compound & space group & system & method & remark & result & measured \\
\hline
hexagonal Laves phase HfFe$_2$ (11$\bar{2}$2) & - & - & r2SCAN meta-GGA & - & work function 3.97 eV & - \\
BaCu3O4 & Cmmm & - & HSE06 hybrid DFT & - & calculated least direct gap 3.32 eV; density 5.41 g/cm³; energy above competing phases -20 meV/atom & - \\
orthorhombic chromium indium arsenide (Cr$_2$InAs$_3$) & Pmm2 & - & r2SCAN+rVV10 & - & volume 20.1 Å³/atom & - \\
orthorhombic magnesium manganese molybdenum oxide (MgMn$_2$MoO$_6$) & Pna2$_1$ & - & r2SCAN+U & - & volume 11.5 Å³/atom & - \\
LaAg & Cmcm & - & r2SCAN meta-GGA & - & density 7.13 g/cm³; cohesive energy 3.66 eV/atom; states at Fermi level 0.852 per eV per atom & - \\
triclinic Ca$_2$Bi$_2$(PO$_4$)$_3$Cl & P1 & - & r2SCAN+rVV10 & the crystal is unstable & energy to give off O2 4.08 eV per molecule & - \\
IrCuZn3 & Cmmm & (511) surface & r2SCAN meta-GGA & - & surface energy 1.23 J/m2 & - \\
monoclinic MnV$_{11}$N$_6$H$_2$ & Cm & - & r2SCAN meta-GGA & - & density 6.17 g/cm³; states at Fermi level 0.54 per eV per atom & - \\
orthorhombic magnesium orthosilicate & Pnma & - & HSE06 hybrid DFT & - & calculated least direct gap 6.01 eV & optical gap 8.4 eV (optical absorption and reflectivity) \\
rhombohedral copper osmium oxide (CuOsO$_3$) & R$\bar{3}$c & (01$\bar{1}$8) surface plane & r2SCAN meta-GGA & - & work function 5.03 eV & - \\
IrSiO4 & P21 & - & r2SCAN meta-GGA & - & largest atomic moment 0.24 μB; magnetisation 0.00 T; size of the spin polarisation at Fermi level 0.00 %; lead of parallel spins over the best other order -5 meV per magnetic atom & - \\
monoclinic YCo(BO$_3$)$_2$ & C2 & - & r2SCAN+U & - & density 4.17 g/cm³; energy above competing phases 113 meV/atom & - \\
monoclinic Ni-Zn-Al compound Ni$_6$Zn$_5$Al & P2/m & - & r2SCAN meta-GGA & - & shear modulus 73 GPa; Young's modulus 193 GPa & - \\
monoclinic nickel zirconium oxide (NiZr$_2$O$_5$) & C2/c & - & r2SCAN+U & - & volume 10.4 Å³/atom & - \\
trigonal PbGe$_2$O$_6$ (01$\bar{1}$1) & P321 & - & r2SCAN meta-GGA & - & surface energy 1.04 J/m2 & - \\
hexagonal tantalum antimonide (Ta$_3$Sb$_4$) & P6$_3$/m & - & r2SCAN+rVV10 & - & volume 25.6 Å³/atom & - \\
trigonal Be$_2$AlO$_2$N & P$\bar{3}$m1 & - & r2SCAN meta-GGA & - & magnetic moment 0.00 μB/atom & - \\
trigonal NiBTe$_3$ & P$\bar{3}$1c & - & r2SCAN+rVV10 & - & magnetic moment 0.00 μB/atom & - \\
trigonal Li-Co-Ni-Ga compound Li$_2$CoNi$_6$Ga$_3$ & P$\bar{3}$m1 & - & r2SCAN meta-GGA & - & formation energy -0.27 eV/atom & - \\
tetragonal promethium manganese germanide (PmMn$_2$Ge$_2$) & I4/mmm & - & r2SCAN meta-GGA & - & bulk modulus 83 GPa & - \\
triclinic strontium copper oxide (Sr$_{16}$Cu$_8$O$_{23}$) & P$\bar{1}$ & - & a test of r2SCAN+U's magnetic order (no splitting calculated) & not an altermagnet & mean altermagnetic splitting in HSE06 0.000 eV & - \\
CrNb12O10 & I4mm & double counting: following, bands: pbesol, kelvin: 600 & PBEsol+DMFT at 600 K & - & magnetic ions' share of the states at the poorer edge of the gap by DMFT, taken as 0 if there is no gap or a wide band sets it 0.00 % & - \\
VO2(M1) & P21/c & - & r2SCAN+U & - & largest atomic moment 0.78 μB & - \\
MgScZrN3 & C2/m & (131) surface & r2SCAN meta-GGA & - & ionization potential 4.06 eV & - \\